Calculated properties

GaAlN2 (P3m1), (11-20) surface, 9.5 Å film | PBE0@PBE | calculated minimum direct band gap 4.204 eV
alpha-quartz SiO2 (P3221), (0001) surface, 7.3 Å film | PBE | calculated minimum direct band gap 3.903 eV; vs observed: bulk SiO2 (P42/mnm): optical gap 8.75 eV (single crystal, 290 K, optical absorption threshold)
ordered In₀.₅Al₀.₅N (112̄0) (P3m1), slab thickness = 8.3 Å | HSE06@PBE | calculated minimum direct band gap 1.803 eV; vs observed: In0.5Al0.5N (alloy, wurtzite, P63mc): optical gap 2.56 eV (film, sputtered on sapphire, degenerate n-type 10^20-10^21 cm-3, Burstein-Moss shifted)
LiNbO2 (P63/mmc), (11-20) surface, 4.3 Å film | HSE06 | calculated minimum direct band gap 0.692 eV
chalcopyrite CuGaSe₂ | HSE06 | calculated minimum direct band gap 1.300 eV; vs observed: band gap 1.67 eV (chalcopyrite, direct)
LiSi₂N₃ (110) (Cmc2₁), slab thickness = 4.6 Å | PBE | calculated minimum direct band gap 3.400 eV
ordered RuGe₀.₅Si₀.₅ (P2₁) | PBE (remark: doubtful: the gap is so narrow that the bands may be crossed or inverted) | calculated minimum direct band gap 0.270 eV; vs observed: RuGe0.5Si0.5 (alloy, P213): band gap 0.2 eV (electrical transport)
ordered InAs₀.₆Sb₀.₄ (100) (I4̄m2), slab thickness = 4.4 Å | LDA | calculated minimum direct band gap 0.876 eV; vs observed: InAs0.6Sb0.4 (random alloy without CuPt ordering, F-43m): band gap 0.12 eV (film, 13 K, photoluminescence)
HfSnO₄ (100) (Cmmm), slab thickness = 10.2 Å | HSE06@PBE | calculated minimum direct band gap 2.919 eV
SrBiO₂I (100) (Cmcm), slab thickness = 11.7 Å | PBE | calculated minimum direct band gap 1.471 eV
CdSn₂O₃ (100) (C2/m), slab thickness = 4.6 Å | PBE0@PBE | calculated minimum direct band gap 2.489 eV
Ba2PbAs2 (Cmc21) | HSE06@PBE | calculated minimum direct band gap 0.908 eV
ordered Sc₀.₆In₀.₄N (C2/m) | HSE06 | calculated minimum direct band gap 2.651 eV
BeZnO₂ (110) (I4̄2d), slab thickness = 7.5 Å | LDA | calculated minimum direct band gap 2.882 eV
WTeSe (C2/m), 2D sheet, number of layers: 2 | HSE06@PBE | calculated minimum direct band gap 1.529 eV
PtPdSe₄ (001) (P2₁/c), slab thickness = 8.9 Å | PBE | calculated minimum direct band gap 0.534 eV
cubic AlN (110) (F4̄3m), slab thickness = 12.4 Å | PBEsol | calculated minimum direct band gap 2.892 eV; vs observed: AlN (F-43m): smallest direct gap 5.93 eV (film, spectroscopic ellipsometry)
SnGeSeTe (Pm), 2D sheet, number of layers: 2 | HSE06@PBE | calculated minimum direct band gap 0.807 eV
Bi₂O₂Se (101) (I4/mmm), slab thickness = 7.4 Å | PBE | calculated minimum direct band gap 1.816 eV
CsO (Immm), (010) surface, 9.5 Å film | HSE06@PBE | calculated minimum direct band gap 2.565 eV
TiSn₃Se₈ (P2/m), 2D sheet, number of layers: 2 | PBE+D3(BJ) | calculated minimum direct band gap 0.191 eV
InGaAlAs₃ (010) (Imm2), slab thickness = 6.2 Å | HSE06@PBE | calculated minimum direct band gap 1.450 eV
NaBiSe₂ (001) (Fd3̄m), slab thickness = 12.1 Å | HSE06@PBE | calculated minimum direct band gap 2.322 eV
TlPbI3 (Cmcm), (110) surface, 17.5 Å film | r2SCAN | calculated minimum direct band gap 2.724 eV; vs observed: bulk TlPbI3 (Cmcm): band gap 2.3 eV
InAlO3 (P63/mmc), (10-10) surface, 8.5 Å film | LDA | calculated minimum direct band gap 1.426 eV
WSSe (P3̄m1), 2D sheet, thickness 1 layer | LDA | calculated minimum direct band gap 1.806 eV; vs observed: WSSe (alloy, P63/mmc): optical gap 1.77 eV (1 layer, micro-photoluminescence peak)
GeSb2Te4 (R3m), sheet, 1 layer | HSE06 | calculated minimum direct band gap 0.729 eV
GaAl₂N₃ (010) (Imm2), slab thickness = 9.4 Å | HSE06@PBE | calculated minimum direct band gap 3.740 eV; vs observed: GaAl2N3 (alloy, P63mc): band gap 4.87 eV (film, optical transmittance and reflectance)
MgCdZn₂O₄ (010) (Amm2), slab thickness = 8.0 Å | r2SCAN0+D4 | calculated minimum direct band gap 1.521 eV
10H-PbI₂, 2D sheet, thickness 1 layer | r2SCAN+D3(BJ) | calculated minimum direct band gap 3.310 eV; vs observed: PbI2 (R-3m): band gap 2.98 eV (film, 1 layer, scanning tunnelling spectroscopy)
HfTiO4 (Pc), (010) surface, 9.4 Å film | HSE06 | calculated minimum direct band gap 4.611 eV
BaYbPBr (112̄0) (R3m), slab thickness = 6.7 Å | HSEsol (remark: 4f levels left out) | calculated minimum direct band gap 1.335 eV